Computed values

When MgCdZnS$_3$ in P3m1, trigonal is calculated with DFT-PBEsol, the single-crystal elastic constant C13 is 44.55 GPa, the single-crystal elastic constant C33 is 112.5 GPa, the single-crystal elastic constant C44 is 17.04 GPa, the Poisson's ratio (Voigt–Reuss–Hill average) is 0.354, the aggregate compressional wave velocity V$_P$ is 4.970 km s⁻¹ and the v$_t$ (polycrystal) is 2.365 km s⁻¹.
We ran DFT-r2SCAN on SnGeO4 in P-421m and found that its single-crystal elastic constant C13 is 160.1 GPa, its single-crystal elastic constant C33 is 506.3 GPa, its single-crystal elastic constant C44 is 118.0 GPa, its Poisson's ratio (Voigt–Reuss–Hill average) is 0.275, its aggregate compressional wave velocity V$_P$ is 7.633 km s⁻¹ and its v$_t$ (polycrystal) is 4.251 km s⁻¹.
We ran PBE+D3(BJ) on YAlO$_3$ (yttrium monoaluminate) in P3m1, trigonal and found that its single-crystal elastic constant C13 is 57.77 GPa, its single-crystal elastic constant C33 is 73.36 GPa, its single-crystal elastic constant C44 is 51.83 GPa, its Poisson's ratio (Voigt–Reuss–Hill average) is 0.316, its aggregate compressional wave velocity V$_P$ is 5.739 km s⁻¹ and its v$_t$ (polycrystal) is 2.977 km s⁻¹. When YAlO3 (Pnma) is measured, the longitudinal speed of sound is 8.13 km/s (at room temperature, from the elastic moduli and density). When YAlO3 (perovskite structure, Pnma) is measured, the transverse speed of sound is 4.57 km/s (polycrystal).
When Ta2CS in R-3m is calculated with DFT-PBEsol, the single-crystal elastic constant C13 is 176.9 GPa, the single-crystal elastic constant C33 is 367.1 GPa, the single-crystal elastic constant C44 is 91.07 GPa, the Poisson's ratio (Voigt–Reuss–Hill average) is 0.301, the aggregate compressional wave velocity V$_P$ is 5.403 km s⁻¹ and the v$_t$ (polycrystal) is 2.884 km s⁻¹.
We ran DFT (LDA) on Be$_2$PI in P3m1, trigonal and found that its single-crystal elastic constant C13 is 7.15 GPa, its single-crystal elastic constant C33 is 60.98 GPa, its single-crystal elastic constant C44 is 10.86 GPa and its Poisson's ratio (Voigt–Reuss–Hill average) is 0.259.
We ran DFT-PBEsol on TlNa2AgO2 in I4mm and found that its single-crystal elastic constant C13 is 29.64 GPa, its single-crystal elastic constant C33 is 48.28 GPa, its single-crystal elastic constant C44 is 3.23 GPa and its Poisson's ratio (Voigt–Reuss–Hill average) is 0.378.
We ran DFT-PBE on ScYN$_2$ in P3m1, trigonal and found that its single-crystal elastic constant C13 is 92.25 GPa, its single-crystal elastic constant C33 is 167.9 GPa, its single-crystal elastic constant C44 is 102.6 GPa, its Poisson's ratio (Voigt–Reuss–Hill average) is 0.330, its aggregate compressional wave velocity V$_P$ is 6.720 km s⁻¹ and its v$_t$ (polycrystal) is 3.385 km s⁻¹.
When SrCeO$_3$ (strontium cerium oxide) in P3m1, trigonal is calculated with PBEsol+U, the single-crystal elastic constant C13 is 71.79 GPa, the single-crystal elastic constant C33 is 125.9 GPa, the single-crystal elastic constant C44 is 56.75 GPa, the Poisson's ratio (Voigt–Reuss–Hill average) is 0.352, the aggregate compressional wave velocity V$_P$ is 5.161 km s⁻¹ and the v$_t$ (polycrystal) is 2.468 km s⁻¹.
When ZnSiN$_2$ (zinc silicon nitride) in P$\bar{6}$m2, hexagonal is calculated with rVV10, the single-crystal elastic constant C13 is -2.39 GPa, the single-crystal elastic constant C33 is 97.78 GPa, the single-crystal elastic constant C44 is 7.62 GPa and the Poisson's ratio (Voigt–Reuss–Hill average) is 0.424.
We ran PBE+D3(BJ) on In2SeS in P-6m2 and found that its single-crystal elastic constant C13 is 12.89 GPa, its single-crystal elastic constant C33 is 37.18 GPa, its single-crystal elastic constant C44 is 9.02 GPa and its Poisson's ratio (Voigt–Reuss–Hill average) is 0.276.
When ordered In$_{0.5}$Ga$_{0.5}$S in P6$_3$mc, hexagonal is calculated with vdW-DF-cx, the single-crystal elastic constant C13 is 13.77 GPa, the single-crystal elastic constant C33 is 45.49 GPa and the single-crystal elastic constant C44 is 11.60 GPa.
We ran DFT-r2SCAN on B$_2$NP in P3m1, trigonal and found that its single-crystal elastic constant C13 is 54.61 GPa, its single-crystal elastic constant C33 is 678.5 GPa and its single-crystal elastic constant C44 is 176.6 GPa.
We ran rev-vdW-DF2 on HfTaGe$_2$ in P4/mmm, tetragonal and found that its single-crystal elastic constant C13 is 36.95 GPa, its single-crystal elastic constant C33 is 327.1 GPa, its single-crystal elastic constant C44 is 31.24 GPa, its Poisson's ratio (Voigt–Reuss–Hill average) is 0.302, its aggregate compressional wave velocity V$_P$ is 4.400 km s⁻¹ and its v$_t$ (polycrystal) is 2.345 km s⁻¹.
We ran DFT-PBEsol on ordered AlP$_{0.5}$Sb$_{0.5}$ in P4/mmm, tetragonal and found that its single-crystal elastic constant C13 is 41.71 GPa, its single-crystal elastic constant C33 is 168.1 GPa, its single-crystal elastic constant C44 is 11.37 GPa and its Poisson's ratio (Voigt–Reuss–Hill average) is 0.377.
We ran vdW-DF2 on HfPI in P3m1, trigonal and found that its single-crystal elastic constant C13 is 6.87 GPa, its single-crystal elastic constant C33 is 29.46 GPa, its single-crystal elastic constant C44 is 5.28 GPa and its Poisson's ratio (Voigt–Reuss–Hill average) is 0.264.
We ran rev-vdW-DF2 on 2H-tungsten(IV) sulfide in P6$_3$/mmc, hexagonal and found that its single-crystal elastic constant C13 is 12.09 GPa, its single-crystal elastic constant C33 is 59.37 GPa, its single-crystal elastic constant C44 is 17.82 GPa and its Poisson's ratio (Voigt–Reuss–Hill average) is 0.215.
We ran DFT-PBEsol on GePdO$_2$ in P4/mmm, tetragonal and found that its single-crystal elastic constant C13 is 75.55 GPa, its single-crystal elastic constant C33 is 137.9 GPa, its single-crystal elastic constant C44 is 3.43 GPa and its Poisson's ratio (Voigt–Reuss–Hill average) is 0.405.
When CsKCdSe$_2$ in P$\bar{4}$m2, tetragonal is calculated with DFT-PBEsol, the single-crystal elastic constant C13 is 19.34 GPa, the single-crystal elastic constant C33 is 50.71 GPa, the single-crystal elastic constant C44 is 6.10 GPa, the Poisson's ratio (Voigt–Reuss–Hill average) is 0.353, the aggregate compressional wave velocity V$_P$ is 2.971 km s⁻¹ and the v$_t$ (polycrystal) is 1.416 km s⁻¹.
We ran DFT-PBEsol on LiAgH$_2$ in R$\bar{3}$m, rhombohedral and found that its single-crystal elastic constant C13 is 16.78 GPa, its single-crystal elastic constant C33 is 104.3 GPa, its single-crystal elastic constant C44 is 11.24 GPa, its Poisson's ratio (Voigt–Reuss–Hill average) is 0.290, its aggregate compressional wave velocity V$_P$ is 3.721 km s⁻¹ and its v$_t$ (polycrystal) is 2.024 km s⁻¹.
We ran DFT-r2SCAN on beta-Hg in I4/mmm (remark: doubtful: it relaxed to a cell whose proportions differ from the given one's by over 8%) and found that its single-crystal elastic constant C13 is 16.24 GPa, its single-crystal elastic constant C33 is 20.15 GPa, its single-crystal elastic constant C44 is 4.63 GPa, its Poisson's ratio (Voigt–Reuss–Hill average) is 0.413, its aggregate compressional wave velocity V$_P$ is 1.339 km s⁻¹ and its v$_t$ (polycrystal) is 0.517 km s⁻¹. In the lab, Hg (solid, R-3m) shows a Poisson's ratio of 0.364 (83 K) and a longitudinal speed of sound of 1.7 km/s (solid, probably near melting point).
When ZnSnO$_3$ (zinc tin trioxide) in R32, rhombohedral is calculated with DFT-r2SCAN, the single-crystal elastic constant C13 is 114.6 GPa, the single-crystal elastic constant C33 is 268.9 GPa, the single-crystal elastic constant C44 is 57.84 GPa, the Poisson's ratio (Voigt–Reuss–Hill average) is 0.347, the aggregate compressional wave velocity V$_P$ is 6.203 km s⁻¹ and the v$_t$ (polycrystal) is 3.001 km s⁻¹.
When MoZrCN in P4/mmm, tetragonal (lattice parameters set to HfZrCN values) is calculated with DFT-r2SCAN, the single-crystal elastic constant C13 is 90.20 GPa, the single-crystal elastic constant C33 is 442.8 GPa, the single-crystal elastic constant C44 is 117.0 GPa, the Poisson's ratio (Voigt–Reuss–Hill average) is 0.221, the aggregate compressional wave velocity V$_P$ is 7.307 km s⁻¹ and the v$_t$ (polycrystal) is 4.372 km s⁻¹.
We ran PBE+D3 on body-centered tetragonal indium metal and found that its single-crystal elastic constant C13 is 36.88 GPa, its single-crystal elastic constant C33 is 43.14 GPa, its single-crystal elastic constant C44 is 10.24 GPa, its Poisson's ratio (Voigt–Reuss–Hill average) is 0.444, its aggregate compressional wave velocity V$_P$ is 2.518 km s⁻¹ and its v$_t$ (polycrystal) is 0.802 km s⁻¹. When In (I4/mmm) is measured, the C13 is 40.5 GPa (single crystal, 293 K), the C33 is 44.4 GPa (single crystal, 293 K), the C44 is 6.55 GPa (single crystal, 293 K), the Poisson's ratio is 0.45 (298 K), the longitudinal speed of sound is 2.56 km/s (polycrystal, 293 K) and the transverse speed of sound is 710 m/s (A6 (tetragonal)).
We ran DFT-PBE on In$_2$ScAlN$_4$ in P3m1, trigonal and found that its single-crystal elastic constant C13 is 96.24 GPa, its single-crystal elastic constant C33 is 219.5 GPa and its single-crystal elastic constant C44 is 50.85 GPa.